Computed values

| compound | space group | case | functional | volume [Å³/atom] | measured |
|---|---|---|---|---|---|
| ordered Hf₀.₅Zr₀.₅GeO₄ | C2/m, #12 | - | MACE-MPA-0 (machine-learned potential) | 11.4 | - |
| Mn₂BiSb₂O₇ | Cmc2₁, #36 | - | PBE+U | 13.8 | - |
| PbSnSe₂ | R-3m, #166 | +2.4% uniaxial strain along [11-20] | PET-OMat-S (machine-learned potential) | 29.1 | - |
| ordered HgS₀.₅Se₀.₅ | Amm2, #38 | at 1 GPa | rVV10 | 24.3 | - |
| K₂SrH₂Br₂ | P4/mmm, #123 | - | PBE+D3 | 31.8 | - |
| zirconium oxide | P3₁21, #152 | - | MACE-MPA-0+D3(BJ) (machine-learned potential) | 25.5 | ZrO2 (P21/c): volume = 11.73 Å³/atom (298 K, diffraction) |
| NbSi₄C₅ | P3m1, #156 | - | DFT (PBE) | 11.3 | - |
| RuAs₄ | P2₁/c, #14 | -1% biaxial strain in the (100) plane | PET-MAD-S 1.6 (machine-learned potential) | 18.7 | - |
| η2-AlCu | C2/m | - | DFT (PBEsol) | 13.6 | volume = 14.03 Å³/atom (diffraction) |
| Sn₂PbSi | Pmm2, #25 | -1.5% biaxial strain in the (001) plane | MACE-MPA-0 (machine-learned potential) | 32.3 | - |
| CoAgZn₂ | P4/mmm, #123 | +0.5% biaxial strain in the (001) plane | PW91 | 13.8 | - |
| TiWO5 | Amm2 | - | MACE-MPA-0 (machine-learned potential) | 13.6 | - |
| hawleyite (cadmium(II) sulfide) | - | - | r2SCAN+D3(BJ) | 25.0 | volume = 24.81 Å³/atom (diffraction) |
| ordered Mg₀.₅Cd₀.₅Se | R3m, #160 | -1% biaxial strain in the (10-10) plane | RPBE | 29.1 | - |
| KSbP₂ | Fd-3m, #227 | - | DFT (PBEsol) | 47.8 | - |
| CrWN₂ | P4/mmm, #123 | - | MACE-MPA-0 (machine-learned potential) | 9.3 | - |
| SiPBr | Ima2, #46 | - | PET-OMAD-S+D3(BJ) (machine-learned potential) | 24.1 | - |
| Sc₃Ti₂N₃O₄ | I-4m2, #119 | at 8 GPa | PET-OMAD-S (machine-learned potential) | 10.7 | - |
| goethite (HFeO₂) | Pnma, #62 | +0.5% uniaxial strain along [100] | DFT (PBE) | 8.8 | unstrained HFeO2 (Pnma): volume = 8.63 Å³/atom (273 K, diffraction) |
| PbRuO₃Te | Amm2, #38 | - | DFT (PBEsol) | 16.7 | - |
| AlGa₂As₃ | Imm2, #44 | - | DFT (PBE) | 23.6 | - |
| bismuth monoselenide | Fm-3m, #225 | - | PBE+D3(BJ) | 28.0 | volume = 26.87 Å³/atom (diffraction) |
| rock-salt calcium sulphide | - | +2.4% biaxial strain in the (111) plane | DFT (PBE) | 24.0 | unstrained CaS (Fm-3m): volume = 23.03 Å³/atom (diffraction) |
| HfSnO₄ | Cmmm, #65 | at 5 GPa | DFT (PBEsol) | 12.0 | - |